DFT results

formula; symmetry; case; measured; functional; remark; result
Mo; Im-3m; -; C44 110 GPa (bcc, single crystal, 298 K), Poisson's ratio 0.3, longitudinal speed of sound 6.475 km/s (293 K), transverse speed of sound 3.569 km/s (cubic, 0 K), Debye temperature 450 K (compiled low-temperature limit); DFT (r2SCAN); -; "elastic tensor component C44 106.0 GPa; ν_VRH 0.298; longitudinal sound velocity vl (polycrystalline) 6.598 km/s; aggregate shear-wave velocity VS 3.536 km/s; Debye characteristic temperature from elastic data 469.5 K"
CuAu-ordered GaAs₀.₅Sb₀.₅; -; on the lattice of Al2AsSb; -; DFT (LDA); doubtful; "elastic tensor component C44 44.85 GPa; ν_VRH 0.251; longitudinal sound velocity vl (polycrystalline) 4.407 km/s; aggregate shear-wave velocity VS 2.540 km/s; Debye characteristic temperature from elastic data 286.2 K"
cubic WS₃ (tungsten trisulfide); Pm-3m; -; -; WC; -; elastic tensor component C44 22.23 GPa
trigonal Hg₂ZnTe₃; P3m1; -; -; Stillinger-Weber (force field); -; "elastic tensor component C44 13.20 GPa; ν_VRH 0.344; longitudinal sound velocity vl (polycrystalline) 3.029 km/s; aggregate shear-wave velocity VS 1.477 km/s; Debye characteristic temperature from elastic data 155.9 K"